First-principles data

Task: estimate the HSE06 result for InGa6N7 (R3).
Answer: calculated widest gap near the Fermi level 2.512 eV and calculated gap between filled and empty levels 2.512 eV

Q: What does SCAN give for Ag12SnGeS2O16 (I-4m2)?
A: The calculated band gap is 0.00 eV.

Q: What does MACE-MPA-0 (machine-learned potential) give for HfTaGe (Pnma)?
A: The bulk modulus is 182 GPa.

Q: What does optPBE-vdW give for a neutral I monovacancy (site 1 of 2) in Sc7NiI12 (R-3) (vs. pure elements, 40 atoms/cell) (remark: doubtful: it includes the strain energy of another functional's geometry)?
A: The formation energy is 3.49 eV.

Task: estimate the r2SCAN result for Sc4TiMnNi6 (P-3m1).
Answer: magnetic moment 0.29 μB per atom

Task: estimate the N12 result for YSc3Sb4 (Cmmm).
Answer: density of states within about 0.4 eV of the Fermi level 0.227 states/eV per atom

Task: estimate the r2SCAN result for a Ga-for-Sn substitution in SrCaPd4Sn2 (P-6m2) (1 out of 8).
Answer: density of states within about 0.4 eV of the Fermi level 0.471 states/eV per atom

Task: estimate the MGGAC result for a PtPdTeSe3(010) slab (Pc) (film thickness 18.0 Å).
Answer: density of states within about 0.2 eV of the Fermi level 0.368 states/eV per atom

Task: estimate the LDA result for a neutral Zr monovacancy in Y3Zr2N4 (P-3m1) (vs. pure elements, 36 atoms/cell) (remark: doubtful: it includes the strain energy of another functional's geometry).
Answer: formation energy 5.63 eV

Task: estimate the PBEsol result for BaIr2B2 (I4/mmm).
Answer: volume 17.3 Å³ per atom

Q: What does PBEsol give for a Na2PtTe2(100) slab (Cmc21) (film thickness 7.8 Å)?
A: The ionization energy is 4.41 eV.

Q: What does PET-OMat-S (machine-learned potential) give for a MgTi4Rh5(110) slab (P4/mmm) (film thickness 6.6 Å)?
A: The surface energy is 1.59 J/m².

Task: estimate the vdW-DF-C09 result for Mn9SiGe2 (P-3m1).
Answer: density of states within about 0.4 eV of the Fermi level 1.327 states/eV per atom, spin polarisation near the Fermi level -4.68 % and largest spin moment on one atom 2.302 μB

Q: What does r2SCAN give for MgZr2In (P4/mmm)?
A: The volume is 21.8 Å³ per atom.

Q: What does HISS give for the (001) surface of MnCoPt2Ni2 (P2/m) (19.0 Å film)?
A: The density of states within about 0.2 eV of the Fermi level is 0.180 states/eV per atom, the spin polarisation near the Fermi level is 2.67 % and the largest spin moment on one atom is 4.182 μB.

Task: estimate the PBEsol result for a Ta-for-Hf substitution (8-fold site) in Hf5In3 (P63/mcm) (1 out of 20).
Answer: substitution energy 0.35 eV

Q: What does rSCAN give for Sn3Si5CGe7 (Cm)?
A: The density of states within about 0.4 eV of the Fermi level is 0.075 states/eV per atom.

Task: estimate the PET-OMAD-S+D3(BJ) (machine-learned potential) result for RbCa2Cl5 (Immm).
Answer: shear modulus (Hill average) 15.82 GPa, Young's modulus (Hill average) 40.57 GPa, Poisson's ratio (Hill average) 0.282, longitudinal speed of sound in a polycrystal 4.284 km/s, transverse speed of sound in a polycrystal 2.360 km/s and elastic Debye temperature 267.6 K

Q: What does HSE06 give for a Nb3WMo2(010) slab (Cm) (film thickness 4.8 Å)?
A: The density of states within about 0.2 eV of the Fermi level is 0.684 states/eV per atom.

Q: What does HSE06 give for BeZnTe2 (I-42d)?
A: The calculated band gap is 2.77 eV.

Task: estimate the r2SCAN result for an O-for-N substitution (next to 1 Nb, 3 Ta and 2 V) in Ta2NbVN4 (Pmm2) (1 out of 16).
Answer: substitution energy -1.12 eV

Q: What does r2SCAN give for a neutral Mg antisite on the Ag site in MgY2Ag (Fm-3m) (supercell of 32 atoms)?
A: The mean outward shift of the defect site's first shell of neighbours is 0.066 Å and the largest shift of a host atom is 0.068 Å.

Q: What does PBEsol give for MnIrCoPb (Imm2)?
A: The density of states within about 0.4 eV of the Fermi level is 0.402 states/eV per atom, the spin polarisation near the Fermi level is 39.10 %, the shear modulus (Hill average) is 48.39 GPa, the Young's modulus (Hill average) is 133.6 GPa, the largest spin moment on one atom is 3.516 μB and the Poisson's ratio (Hill average) is 0.380.

In experiments on GeSe (Pnma), the electron affinity is 4.27 eV (ionisation energy less the band gap).
Q: What does LDA give for a sheet of GeSe (R-3m) (2 layers)?
A: The electron affinity is 4.01 eV.

Task: estimate the r2SCAN result for CrAu8Ag2 (P-1) (remark: not the ground state).
Answer: formation energy -0.05 eV per atom

In the lab, IrSbTe (P213) shows a = 6.397 Å (pyrite type, 298 K, ordered) and a density of 11.2 g/cm³ (pyrite type, 298 K, ordered, X-ray density).
Task: estimate the HSE06 result for IrSbTe (P213).
Answer: lattice constant a 6.403 Å, density 11.17 g/cm³, mean distance to the nearest neighbour 2.650 Å and shortest distance between two atoms 2.643 Å

Q: What does r2SCAN give for a Pb-for-Co substitution in L21 NbCo2Al (1 out of 16)?
A: The lattice constant a is 6.011 Å, the mean distance from the doped site to its 8 nearest neighbours is 2.756 Å and the change in volume per atom is 4.168 %.

Task: estimate the HSE06 result for V6RhNi (Pm-3).
Answer: volume 12.7 Å³ per atom

Task: estimate the HSE03 result for an In-for-Sn substitution (site 2 of 2) in ZrNbSn2S8 (Pm) (1 out of 8).
Answer: density of states within about 0.4 eV of the Fermi level 0.171 states/eV per atom

Q: What does PBEsol give for Mn substituting for Fe (site 1 of 2) in Fe6AlGe (P-6m2) (1 in 18)?
A: The density of states within about 0.4 eV of the Fermi level is 0.888 states/eV per atom, the spin polarisation near the Fermi level is -9.37 %, the net spin moment of the cell is 36.15 μB and the largest spin moment on one atom is 2.149 μB.

Task: estimate the HSE06 result for a Cd-for-Al substitution (4-fold site) in brownmillerite Ca2Al2O5 (1 out of 8).
Answer: substitution energy 8.07 eV

Q: What does HSE06 give for LuSeO3F (P21/m)?
A: The formation energy is -2.45 eV per atom.